Computed values

Within r2SCAN, Co2Pt (space group Cmcm) is found to have a calculated electronic band gap of 0.00 eV.
ordered Cd0.5Zn0.5Sb (space group P2_1/c) was studied in derived from AMSET without the carriers' screening of phonons (r2SCAN's bands fitted to HSE06's, with spin-orbit coupling), and from the phonons' Boltzmann equation (r2SCAN), where its dimensionless figure of merit at 600 K, optimized over hole concentration, with the phonon thermal conductivity scaled from 300 K equals 1.36.
hexagonal yttrium orthoferrite (space group P6_3cm) was studied in r2SCAN+U (remark: without LO-TO splitting), where its highest phonon wavenumber at q = 0 (without LO–TO splitting) equals 713 cm-1.
Within a thermal average over PBEsol's bands (fitted to HSE06's, with spin-orbit coupling), wurtzite GaN (space group P63mc) is found to have a valence-band conductivity effective mass based on HSE06 bands of 1.531 m_0.
Na3Mn6Ga2As6Te2 (space group P-3m1) was studied in r2SCAN, where its largest atomic magnetic moment equals 4.02 μ_B, its magnetization equals 0.00 T, its spin polarization ratio at the Fermi energy (absolute value) equals 0.00 % and its energy gain of the FM state over the most stable alternative spin configuration equals -216 meV per magnetic atom.
Na2CaNb3N6 (space group C2/m) was studied in PBEsol, where its ρ equals 5.32 g/cm^3, its energy relative to competing phases equals -13 meV/atom and its density of states at the Fermi energy equals 0.25 per eV per atom.
Within r2SCAN, the (10-12) surface of CoAl3 (space group P63/mmc) (no spin) is found to have a vacuum work function of 4.20 eV.
Within r2SCAN, La2AlI3 (space group P-3m1) is found to have an Ep,mid/Ep,max of the three principal plasma energies of 1, a solar absorptance of a flat surface of 74 %, a luminous transmittance in daylight (200 nm film) of 1 %, a quasi-static Q_LSPR (−ε1/ε2) at 555 nm of 0.00, a 555 nm reflectivity of 19 % and an absolute reflectance anisotropy between polarizations at 555 nm of 0 points.
Sr2SnO4 (space group Cmce) was studied in G₀W₀@r2SCAN (with r2SCAN's spin-orbit coupling added), where its calculated direct QP gap (G₀W₀+SOC) equals 5.36 eV and its calculated energy of the minimum direct gap above Eg in G₀W₀ with SO coupling equals 0.11 eV.
Within r2SCAN, Cu9Al3Ge (space group P-43m) is found to have a width of the spectral range with hyperbolic behavior of 0.00 eV, a C* of 3, a L* colour parameter of 84, an a* of 1, a CIELAB b* of 3 and a lowest principal plasma energy of 3.65 eV.
Ca3Mg2O2N2 (space group R-3m) was studied in HSE06, where its enthalpy of formation equals -1.78 eV/atom.
HoHCl2 (space group P6_3/mmc) was studied in r2SCAN+rVV10 (remark: 4f moments left out), where its magnetic moment equals 0.00 μ_B/atom.
Within r2SCAN, TaW4Si9P (space group I4mm) is found to have a ρ of 9.78 g/cm^3, a cohesive energy of 6.01 eV/atom and a density of states at the Fermi energy of 0.228 per eV per atom.
NaYCu2O4 (space group I4/mmm) was studied in r2SCAN+U, where its bulk modulus K equals 150 GPa.
orthorhombic zinc silicon nitride (space group Pna2_1) (temperature: 300, grain: 20) was studied in r2SCAN, where its c-axis κ_lat at room temperature from first-principles Boltzmann transport (r²SCAN) equals 62.85 W/m-K.
alpha-tantalum oxyphosphate was studied in r2SCAN+rVV10, where its average volume per atom equals 11.6 Å^3/atom. As measured, TaO(PO4) (P21/c) has a volume of 14.08 Å³/atom (diffraction).